Simulation summary

- Mo₃TaSe₈ [Imm2], scandium replacing molybdenum (site 2 of 2), sublattice concentration 1/6: r2SCAN+D3(BJ) a 3.397 Å, lattice constant b 25.60 Å, c lattice constant 5.889 Å, ⟨dNN⟩ (dopant site, 6-fold coordination) 2.622 Å, volume change per atom 2.540 %
- Hf2Si [I4/mcm], Nb substituting for Hf, 25% Nb: r2SCAN a 6.440 Å, c lattice constant 5.172 Å, ⟨dNN⟩ (dopant site, 15-fold coordination) 3.127 Å, volume change per atom -3.561 %
- Ti3Al2 [R-3m], Nb substituting for Ti (next to 7 Al and 7 Ti), 1 in 21: r2SCAN a 4.488 Å, c lattice constant 14.21 Å, ⟨dNN⟩ (dopant site, 14-fold coordination) 2.961 Å, volume change per atom 0.086 %
- CuRh₃Y₂ [R-3m], gold replacing copper, 12.5% Au-doped: r2SCAN a 5.402 Å, c lattice constant 12.35 Å, ⟨dNN⟩ (dopant site, 6-fold coordination) 2.659 Å, volume change per atom 0.812 %
- Rh₃MnLa₂Sb₄ [C222], silver replacing rhodium (5-fold site), sublattice concentration 1/9: r2SCAN a 6.476 Å, lattice constant b 6.486 Å, c lattice constant 10.74 Å, ⟨dNN⟩ (dopant site, 5-fold coordination) 2.794 Å, volume change per atom 1.426 %
- C15 Co₂Nb [Fd-3m]: r2SCAN a 6.670 Å; vs observed: a = 6.773 Å (C15, 298 K)
- YInSe3 [P3m1], Te substituting for Se (next to 1 In), 1 in 27: r2SCAN+D3(BJ) a 4.153 Å, c lattice constant 9.697 Å, mean nearest-neighbor distance dNN of the dopant site 2.699 Å, volume change per atom 0.726 %
- InZnGeN₃ [P2₁]: r2SCAN a 5.725 Å, lattice constant b 5.317 Å, c lattice constant 5.733 Å
- In2Ga2PAs3 [Amm2]: r2SCAN a 4.107 Å, lattice constant b 8.247 Å, c lattice constant 11.73 Å
- NiNa₂O₂ [Immm], aluminum replacing nickel, with 14.3% aluminum and -0.5% equibiaxial strain parallel to (100) in the ordered crystal's frame: PBEsol a 2.863 Å, lattice constant b 4.542 Å, c lattice constant 9.367 Å, ⟨dNN⟩ (dopant site, 4-fold coordination) 1.824 Å, volume change per atom 0.867 %
- ordered AgTe₀.₅S₀.₅ [Cmc2₁]: r2SCAN a 4.545 Å, lattice constant b 10.39 Å, c lattice constant 8.431 Å, density 6.261 g cm⁻³, average nearest-neighbor distance ⟨dNN⟩ 2.544 Å, shortest interatomic distance d_min 2.535 Å
- ordered Ge₀.₂₅Si₀.₇₅ [P-4m2], tin replacing silicon (site 3 of 4), sublattice concentration 1/24: r2SCAN a 3.912 Å, c lattice constant 11.04 Å, ⟨dNN⟩ (dopant site, 4-fold coordination) 2.539 Å, volume change per atom 1.866 %
- D03 GaFe₃, germanium replacing iron (next to 8 Fe), 4.17% Ge-doped: PBEsol a 5.673 Å, ⟨dNN⟩ (dopant site, 8-fold coordination) 2.423 Å, volume change per atom 0.399 %
- Zn₅Ir₆Ge [Cmmm]: r2SCAN a 4.250 Å, lattice constant b 12.75 Å, c lattice constant 6.009 Å, density 15.84 g cm⁻³, average nearest-neighbor distance ⟨dNN⟩ 2.573 Å, shortest interatomic distance d_min 2.558 Å
- Ag2Ga3Al6 [R-3m]: r2SCAN a 2.928 Å, c lattice constant 73.26 Å
- NiFeBaP₂ [Imm2], potassium replacing barium, sublattice concentration 1/6: PBEsol a 3.748 Å, lattice constant b 3.750 Å, c lattice constant 12.39 Å, ⟨dNN⟩ (dopant site, 22-fold coordination) 3.576 Å, volume change per atom -0.303 %
- filled skutterudite Fe₄CaSb₁₂, cadmium replacing antimony, sublattice concentration 1/24: r2SCAN (remark: doubtful) a 9.204 Å, ⟨dNN⟩ (dopant site, 2-fold coordination) 2.706 Å, volume change per atom 1.439 %
- ordered Hf₀.₅Ti₁.₅Al [P-3m1], zirconium replacing titanium (14-fold site), 16.7% Zr-doped: r2SCAN a 4.632 Å, c lattice constant 5.746 Å, ⟨dNN⟩ (dopant site, 14-fold coordination) 3.037 Å, volume change per atom 3.011 %
- germanium(IV) selenide [I-42d]: r2SCAN a 5.948 Å, c lattice constant 9.543 Å; vs observed: a = 5.731, c = 9.691 Å (powder X-ray diffraction)
- MoTa [Pmmm]: r2SCAN a 3.214 Å, lattice constant b 4.493 Å, c lattice constant 9.241 Å, density 13.78 g cm⁻³, average nearest-neighbor distance ⟨dNN⟩ 2.762 Å, shortest interatomic distance d_min 2.759 Å
- B2 rhodium aluminide [Pm-3m], rhenium replacing aluminum, sublattice concentration 1/16: r2SCAN a 2.991 Å, ⟨dNN⟩ (dopant site, 8-fold coordination) 2.622 Å, volume change per atom 1.363 %
- NbBa₅N₄F₂ [Amm2], oxygen replacing nitrogen (4-fold site), sublattice concentration 1/16: r2SCAN a 7.954 Å, lattice constant b 10.53 Å, c lattice constant 6.352 Å, mean nearest-neighbor distance dNN of the dopant site 1.987 Å, volume change per atom 1.516 %
- neptunium dodecaboride [Fm-3m]: PBEsol a 7.413 Å
- Al₈C₃N₄ [R-3m], silicon replacing aluminum (next to 3 C), 12.5% Si-doped: r2SCAN a 3.190 Å, c lattice constant 54.77 Å, ⟨dNN⟩ (dopant site, 3-fold coordination) 1.896 Å, volume change per atom -2.501 %